First-principles data

Ge1 Ir1 P1 (space group Pmn21), neutral germanium vacancy, 24-atom host supercell, chemical potentials taken from the elemental phases
functional: MACE-MPA-0 (machine-learned potential)
formation energy E_f: 2.25 eV

Cu1 Ga1 Hg2 Te4 (space group I-42m), nickel substituting for copper, 1 out of 4
functional: PET-OMat-S (machine-learned potential)
ΔE_sub: 0.39 eV

Ga5 Ir1 Zr1 (space group P4/mmm), germanium substituting for gallium (12-fold site), 1 out of 20
functional: r²SCAN
N(E) within ~0.4 eV of EF: 0.361 states/eV per atom

Ba1 Nb2 O6 Ti2 (space group P4/mmm)
functional: HSE
calculated gap between the highest occupied and lowest unoccupied levels: 0.036 eV

Al5 Au5 Sr2 (space group Pmmm), indium substituting for aluminum (next to 3 Al and 5 Au), 1 out of 10
functional: HSE
ΔE_sub: 0.35 eV

Au1 Rh4 Ti3 (space group R-3m), neutral gold vacancy, supercell of 32 atoms
functional: mBEEF
N(E) within ~0.4 eV of EF: 0.662 states/eV per atom

CaMgPd (space group Pnma), (010) surface, 8.6 Å film
functional: GGA-PBEsol
work function Φ: 3.33 eV

Ge1 Se6 Ti1 (space group P-1), yttrium substituting for titanium, 1 out of 4
functional: LDA
remark: doubtful: it includes the strain energy of another functional's geometry
ΔE_sub: 0.17 eV

Mg2 Rh1 (space group I4/mmm), neutral magnesium vacancy, Mg-rich environment, 27 atoms per supercell
functional: HSE
remark: doubtful: it includes the strain energy of another functional's geometry
formation energy E_f: 2.48 eV

Ge3 Hf1 Pd3 Sc2 (space group Amm2), (010) slab, 17.4 Å thick
functional: HSE
calculated bandgap energy: 0.00 eV

Cl1 Rh1 Te1 (space group C2/m), isolated sheet, 3-layer stack
functional: HSEsol
calculated bandgap energy: 1.75 eV
lab value: bulk Cl1 Rh1 Te1 (C2/m): band gap = 0.7 eV (295 K, transmission EELS excitation onset)

Mo4 Rh5 Zn1 (space group P4/mmm), (110) slab, 7.7 Å thick
functional: HSE
work function Φ: 4.51 eV

Cu2 Hf1 S2 Se1 (space group P-1), arsenic substituting for selenium, 1 out of 4
functional: r2SCAN+SOC
remark: doubtful: it includes the strain energy of another functional's geometry
ΔE_sub: 1.26 eV

Al1 Mg14 Sn1 (space group P312), neutral magnesium vacancy (next to 1 Al, 10 Mg and 1 Sn), 48-atom host supercell, chemical potentials taken from the elemental phases
functional: BEEF-vdW
remark: doubtful: it includes the strain energy of another functional's geometry
formation energy E_f: 0.64 eV

CaRuPtSi2 (space group I-4m2), neutral Ca-on-Pt antisite, 25-atom cell, from the pure elements
functional: r²SCAN
formation energy E_f: 4.92 eV

Cl6 Pt1 Tl2 (space group Fm-3m), (111) slab, 22.4 Å thick
functional: HSE
calculated bandgap energy: 3.05 eV

Cu8 Ge1 (space group I4/mmm), (110) slab, 10.7 Å thick
functional: LDA
N(E) within ~0.2 eV of EF: 0.322 states/eV per atom

GaAlBP3 (space group P1)
functional: HSE
calculated bandgap energy: 1.59 eV

Fe1 Ge1 Mn1 (space group Pmmn), (010) slab, 9.4 Å thick
functional: mBEEF
calculated bandgap energy: 0.00 eV

Cd5HgSe6 (space group P31m)
functional: PET-OMAD-S+D3(BJ) (machine-learned potential)
elastic Debye temperature θD: 158.3 K

hexagonal GaTe (space group P63/mmc), carbon substituting for gallium, 1 out of 16
functional: rVV10
length of lattice vector a: 4.133 Å
unit-cell parameter c: 16.72 Å
doped-site bond distance d_avg, averaged over the 4 nearest neighbours: 2.302 Å
relative variation of the volume per atom: -2.429 %

B2 Fe4 Mn1 P1 (space group Fmmm), chromium substituting for manganese, 1 out of 4
functional: GGA-PBEsol
N(E) within ~0.4 eV of EF: 0.906 states/eV per atom
spin polarization ratio near the Fermi energy: -17.61 %
total spin moment per cell: 29.2 μ_B
largest on-site spin moment: 1.938 μ_B

Cu2 Ni1 Ti1, thin film exposing the (010) face, film thickness ~8 Å, plane indexed on the ordered lattice
functional: HSE
N(E) within ~0.2 eV of EF: 0.457 states/eV per atom

Ir5 Rh4 (space group Immm), (001) slab, 5.7 Å thick
functional: rev-vdW-DF2
N(E) within ~0.2 eV of EF: 1.469 states/eV per atom